Simulation summary

thallium erbium bromide Tl$_{3}$ErBr$_{6}$ (C2) | HSE (remark: 4f levels left out) | calculated least direct gap 3.91 eV
InTeF$_{7}$ (P1) | r²SCAN+rVV10 | formation energy -2.44 eV per atom
La-Cu-Bi compound La$_{3}$Cu$_{3}$Bi$_{4}$ (I$\bar{4}$3d) | r²SCAN+rVV10 | formation energy -0.78 eV per atom
Co$_{2}$O$_{5}$P (C2/c) | r²SCAN+U | largest altermagnetic splitting 0.47 eV | mean altermagnetic splitting 0.082 eV | lead of the best altermagnetic order over the best other 115.5 meV per magnetic atom
H2SeO2Cl2 (P1) | r²SCAN+D4 | volume 17.5 Å³ per atom
cubic dirubidium hexafluoromanganate | r²SCAN+U+rVV10 (remark: the magnetic order is undecided) | largest atomic moment 2.50 μB | magnetisation 0.24 T | lead of parallel spins over the best other order 0.0 meV per magnetic atom
Tl2Cu2SnSe4 (P42/mcm) | r²SCAN+rVV10 | shear modulus 9.1 GPa | Young's modulus 25 GPa
BaGe$_{2}$S$_{5}$ (Cm) | a learned potential, on a structure that the potential relaxed and DFT didn't | volume by a learned potential, on a structure that it relaxed and DFT didn't 23.78 Å³ per atom | formation energy by a learned potential, on a structure that it relaxed and DFT didn't -1.000 eV per atom | energy above rivals by a learned potential, on a structure that it relaxed and DFT didn't 33 meV per atom [expt.: BaGe2S5 (Fd-3m): volume = 25.84 Å³/atom (diffraction)]
Mn5Br12 (P1) | r²SCAN+U+rVV10 | volume 27.5 Å³ per atom
Mn$_{2}$PN$_{3}$ (P3$_{1}$) | r²SCAN+rVV10 | volume 10.7 Å³ per atom
BaEuCd2 (Fm-3m) | GGA-PBE | net magnetic moment 0.00 μB per atom
VO$_{2}$F (vanadium dioxide fluoride) (Pm) | r²SCAN+U | formation energy -2.43 eV per atom
lithium iron fluoride LiFeF$_{4}$ (P$\bar{4}$2$_{1}$m) | PBE+U | calculated band gap 3.05 eV
inverse spinel CuFe2O4 (Imma) | r²SCAN | largest atomic moment 3.79 μB | magnetisation 0.16 T | lead of parallel spins over the best other order -213 meV per magnetic atom [expt.: CuFe2O4 (tetragonal spinel, I41/amd): saturation magnetisation = 0.17 T]
tantalum vanadium oxide TaV$_{3}$O$_{6}$ (R3) | r²SCAN+U | density 6.59 g/cm³ | energy above competing phases -19 meV/atom
thorium tin iodide ThSnI$_{6}$ (P$\bar{3}$1c) | r²SCAN+rVV10 | density 5.32 g/cm³ | energy above competing phases 39 meV/atom | cohesive energy 3.35 eV/atom
Cr-Mn-Rh compound Cr$_{3}$Mn$_{2}$Rh (P4/mmm) | r²SCAN | volume 13.7 Å³ per atom
LiMnCrS4 (Imma) | GGA-PBE | formation energy -0.81 eV per atom
BaBOF$_{3}$ (P2$_{1}$) | GGA-PBE | volume 13.6 Å³ per atom [expt.: BaBOF3 (Pnma): volume = 14.17 Å³/atom (diffraction)]
rubidium vanadium fluoride RbVF$_{3}$ (P6$_{3}$mc) | r²SCAN+U | density 3.85 g/cm³ | energy above competing phases 88 meV/atom
lithium tantalum sulfide Li$_{3}$TaS$_{4}$ (I$\bar{4}$2m) | G0W0 from r²SCAN, before the exciton | calculated band gap by G0W0, before the exciton 4.67 eV
MnICl (P$\bar{3}$m1) | r²SCAN+U | volume 30.0 Å³ per atom
Mg-Ni-Be compound Mg$_{2}$Ni$_{3}$Be (R$\bar{3}$m) | r²SCAN | bulk modulus 126 GPa
Ti-Mn-Au-Al compound Ti$_{2}$Mn$_{2}$AuAl (C2/m) | r²SCAN | formation energy -0.33 eV per atom